DFT results

[AM05] AuCuAl2O4 (P-6m2), at 4 GPa: V/N = 10.3 Å³ per atom
[HSE06+D3] Li2TeIBr5 (Cm), +1% uniaxial strain along [100]: V/N = 30.1 Å³ per atom
[GFN1-xTB (tight binding)] rhombohedral ordered InP0.75As0.25 (R-3m): V/N = 19.8 Å³ per atom
[rVV10] monoclinic Zr2STe2Se (Cm) (remark: doubtful: it relaxed to a cell whose proportions differ from the given one's by over 8%): V/N = 28.4 Å³ per atom
[PET-MAD-S 1.6 (machine-learned potential)] orthorhombic VAlO4 (Cmcm): V/N = 10.8 Å³ per atom
[vdW-DF3-opt1] tetragonal AgY2In (P4/mmm): V/N = 24.3 Å³ per atom
[PET-OMat-S (machine-learned potential)] orthorhombic Mg2PN3 (Cmc21), (100) plane strained biaxially by +1%: V/N = 11.2 Å³ per atom [experiment: unstrained Mg2PN3 (Cmc21): volume 10.87 Å³/atom (diffraction)]
[PET-OMat-S+D3(BJ) (machine-learned potential)] post-perovskite SnCaO3, under uniaxial strain of -1% in the [100] direction: V/N = 12.3 Å³ per atom [experiment: unstrained SnCaO3 (Pm-3m): volume 10.97 Å³/atom (diffraction)]
[TM] trigonal TiSi2C3 (P3m1), under uniaxial strain of -1% in the [0001] direction: V/N = 11.1 Å³ per atom
[r2SCAN+SOC] orthorhombic LaGe5 (Immm): V/N = 21.2 Å³ per atom
[MACE-MPA-0 (machine-learned potential)] IrPtAl2 (Pmmm): V/N = 14.2 Å³ per atom
[DFT (PBEsol)] hexagonal Ag5Se (P-62m): V/N = 17.3 Å³ per atom